Calculated properties

Q³ α-cristobalite SiO2(101) surface (4.9 SiOH nm⁻²), band of the bend of CH bonded to two C and Hf (the 5th highest in wavenumber of 5 such; 2 modes per cell) at the reacting site after the step O-H* + Hf(MeCp)2Me(OMe) → O-Hf(MeCp)2(OMe)* + CH4, cell area 1.6 nm² by GGA-PBEsol (remark: not checked against measurements; the product may have lower forms; rough, from few k-points) => I_IR per cell (in-plane, x + y) 93 km/mol
2H-tungsten diselenide in P6_3/mmc, No. 194, ruthenium-on-tungsten substitution by DD-RSH-CAM => free-to-bound emission linewidth at 300 K (electron capture in charge state +1) 0.22 eV
3C-silicon carbide in F-43m, No. 216, silicon monovacancy, lowest formation energy configuration for each q by HSE (remark: the same atoms are lower as another defect; a charge isn't stable at this strain; not checked against measurements) => change in defect formation energy at +2% biaxial strain in the (001) plane, most favorable orientation, charge state +1, Fermi level at the VBM -70 meV
boron–cadmium neutral-atom pair in isolation, lowest state found, impact parameter b = 0, vs. E_cm by scalar-relativistic Hartree-Fock (remark: not checked against measurements) => turning-point distance for a collision energy of 1000 eV 0.3921 Å, turning-point distance for a collision energy of 3000 eV 0.2493 Å
amorphous HfO2 with 6.7 OH per 100 Å² of surface, (cyclopentadienyl)tris(dimethylamido)hafnium adsorbed on a full inhibitor layer of pyrrole (bound by pyrrole + OH* → C4H4N* + H2O; 3.3 per nm²), 1.19 nm² supercell by transition-state theory on rev-vdW-DF2//r2SCAN+rVV10 (remark: not checked against measurements; one patch of a glass that a learned potential made; with estimated vibrations) => activation energy for molecular desorption from the Arrhenius equation at 250 °C 0.76 eV, log10 of the rate coefficient for molecular desorption in s⁻¹ at 150 °C 10.1, log10 of the rate coefficient for molecular desorption in s⁻¹ at 250 °C 11.8, log10 of the rate coefficient for molecular desorption in s⁻¹ at 350 °C 13.0
a-InGaZnO4 (cooling rate 270 K/ps), Zn atom (bonded to 4 O at 1.92 to 2.02 Å) (the lower in coupling of 2 such), pristine, quenched model 1 by LAK on r2SCAN geometries (remark: such values missed their lab check; a learned potential made the glass) => ⁶⁷Zn NQCC (C_Q) -21.0 MHz
CH(ads) on Ir(111), surface cell area 1.03 nm² by rev-vdW-DF2 => ΔE_f per adsorbate at 13.6 nm^-2 vs. CH4(g) and H2(g), mean 1.02 eV, ΔE_f per adsorbate at 15.5 nm^-2 vs. CH4(g) and H2(g), mean 1.17 eV
perovskite phase of BaTiO3, (001) film at +1% biaxial strain, space group Amm2 by HSE06 on r2SCAN+rVV10 geometries (remark: not checked against measurements) => calculated E_gap 3.73 eV
HCOOH on amorphous Al2O3 with 7.2 OH/nm², undissociated, 0.90 molecules/nm² by r2SCAN+rVV10 (remark: one small patch, and a learned potential made the glass; the surface is metastable, as it has a lower form; at best metastable, as a reacted form is lower in r2SCAN+rVV10) => distortion energy of the surface on adsorption 0.49 eV, molecular deformation energy on adsorption 0.21 eV, adsorbate-slab interaction energy, excluding deformation energies -1.99 eV, non-local van der Waals contribution to the adsorption energy -0.19 eV, change in zero-point energy upon adsorption 0.06 eV, highest harmonic vibrational frequency of the adsorbate 3093 cm-1
IrO2 in P42/mnm, rutile-type structure by GGA-PBEsol => a 4.473 Å, c 3.154 Å; vs experiment: a = 4.498 Å (powder, X-ray diffraction)
bare C54-phase TiSi2(001), surface Si atom (bonded to 2 Si and 4 Ti, and to W of the adsorbate; 0.2 Å below the adsorbate-free surface's top heavy atom; one of 2 alike) beside intact adsorbed WF6, surface concentration Γ = 0.64 nm⁻² by PBEsol ΔSCF on r2SCAN+rVV10 geometries (remark: its lab check passed, but had no case like this; the thin slab distorts; the surface is metastable, as it has a lower form; at best metastable, as a reacted form is lower) => silicon 2p3/2 electron binding energy below the Fermi level after calibration against a single experimental peak 99.15 eV, silicon 2p3/2 core-electron binding energy shift (ΔCEBE) from the same level in the substrate 0.00 eV
SnO2 (P42/mnm) with Nb on 4.17% of the Sn sites (1.1×10²¹ cm⁻³), periodic array of neutral dopants, at the undoped r2SCAN lattice, no spin-orbit coupling by HSE06 on r2SCAN geometries (remark: not checked against measurements) => calculated undoped band-gap energy E_g0 2.828 eV, calculated occupied–unoccupied gap of the doped cell on the sampled k-grid 0.037 eV
amorphous InZnO_x (In/Zn = 5/1), In atom (bonded to 6 O at 2.04 to 2.39 Å), pristine, quenched model 1 by r2SCAN with semicore states (remark: such values missed their lab check, which had only other elements; a learned potential made the glass; the sign means little, as η is near 1) => C_Q(¹¹⁵In) -242 MHz
coherent epitaxial Nb film on Al(110) by rev-vdW-DF2 (remark: the same calculation in r2SCAN+rVV10 missed its lab check on wetting; the program warned about an electronic state) => E_b(1 ML) = (E_slab + N E_atom − E_ML/slab)/N 6.44 eV
the gas-phase dissociative electron attachment e⁻ + GaCl2(NH3) → GaCl(NH3)⁻ (as loosely held pieces) + Cl by B2GP-PLYP-D3(BJ)//ωB97X-D3(BJ) (remark: not checked against measurements) => reaction threshold energy from thermochemistry at 0 K 2.57 eV
substitutional N at the O site in a-InGaZnO with In:Ga:Zn = 2:1:2, fourfold O site in the pristine host, with Zn at 2.01 Å and In at 2.08, 2.19 and 2.24 Å by HISS (remark: a learned potential made the glass; not checked against measurements, and a related check on crystals missed; one site in one model) => (+1/−1) thermodynamic transition level below the conduction band edge 0.97 eV, (+1/−1) thermodynamic transition level above the valence band edge 2.35 eV
the gas-phase dissociation GeH2(C2H4)⁺ → GeH(C2H4) + H⁺ by ωB97M-V//ωB97X-D3(BJ) (remark: not checked against measurements) => energy of dissociation at 0 K 8.48 eV
Mo(110) with an adatom, reaction Mo(hfac)2* → Mo(hfac)2(g) at the added Mo atom (originally bonded to 4 Mo), 1.75 nm² cell by RPBE//r2SCAN+rVV10 (remark: not checked against measurements; a state may be metastable; another spin state is close in energy) => E_des of the etch product 3.58 eV
bare Ru(0001) slab, reaction Ru(PhEt)(Et-chd) → Ru(PhEt)* + Et-chd* (Ru(PhEt)(Et-chd) = (1-ethyl-1,4-cyclohexadiene)(ethylbenzene)ruthenium) at a full inhibitor layer of pyridine (bound by pyridine → pyridine*; 2.5 per nm²), 1.57 nm² surface unit cell, gas-phase pressure of 10 Pa by transition-state theory on optB88-vdW//r2SCAN+rVV10 (remark: not checked against measurements; from a constrained structure, not a true saddle; its electronic state is in doubt; the inhibitors move aside, over an unknown barrier; with estimated vibrations) => log10 of the first-order rate constant for reaction of the adsorbed species, in s⁻¹, at 250 °C -29.3
amorphous In-Ga-Zn-O (In:Ga:Zn = 1:3:2), O atom (neighbours Ga at 1.80 Å (which has 4 O), Zn at 1.94 Å (5 O), Zn at 1.95 Å (4 O); 2.33 Å from the defect) at interstitial H (charge 0; as H on metal; nearest metals Zn at 1.9 Å, Zn at 2.5 Å, Ga at 2.5 Å, Zn at 2.7 Å and Ga at 3.0 Å) by r²SCAN (remark: a learned potential made the glass; the structure isn't a minimum in HSE06; this form is never the stable one in HSE06) => atomic s spin population ρ_s in the PAW sphere 0.003 electrons, p component of the local spin magnetization in the PAW sphere 0.098 electrons
an isolated pair of neutral I and Pt atoms, lowest electronic state found, head-on collision, by centre-of-mass energy by scalar-relativistic PBE0 (remark: not checked against measurements) => turning-point distance for a collision energy of 300 eV 1.024 Å, turning-point distance for a collision energy of 1000 eV 0.769 Å, turning-point distance for a collision energy of 3000 eV 0.566 Å
amorphous Ta2O5 with 4.7 OH per 100 Å² of surface, reaction O-H* + MoCl5 → O-MoCl4* + HCl at a full inhibitor layer of ethanol (bound by EtOH + OH* → C2H5O* + H2O; 4.7 per nm²), less one molecule per cell,, 1.27 nm² surface unit cell, gas-phase pressure of 10 Pa by transition-state theory on optB88-vdW//r2SCAN+rVV10 (remark: not checked against measurements; a surface atom is drawn up, over an unknown barrier; from a constrained structure, not a true saddle; one patch of a glass that a learned potential made; the slab has a lower form; the top may be a constrained point on the way into the layer; with estimated vibrations) => log10 of the site-normalised net rate (s⁻¹) at 250 °C, parallel reactions not considered 1.5, log10 of the site-normalised net rate (s⁻¹) at 400 °C, parallel reactions not considered 1.2, log10 of the site-normalised net rate (s⁻¹) at 550 °C, parallel reactions not considered 1.0
single N atom inserted into amorphous TaN, one simulation box, energy maximum along the lowest-barrier percolating route, surrounded by Ta at 1.95, 2.06 and 2.09 Å by r²SCAN (remark: a learned potential made the glass) => Bader charge on N -1.43 e, partial atomic volume Ω_N (rough estimate) 13.6 Å³, largest shift in a host atom's position (one nitrogen atom) 0.97 Å
amorphous In-Ga-Zn oxide (In:Ga:Zn = 4:2:3), O atom (bonded to 1 In, 1 Ga and 2 Zn; 3.92 Å from the defect) at interstitial H (charge -1; as H on metal; nearest metals In at 1.9 Å, Ga at 2.0 Å, Ga at 2.1 Å, Ga at 2.8 Å and Zn at 3.4 Å) by r²SCAN (remark: such values missed their lab check; a learned potential made the glass; usually not the lowest form at this charge) => ¹⁷O NMR quadrupolar coupling parameter C_Q -2.03 MHz, asymmetry parameter of the nuclear quadrupole interaction 0.63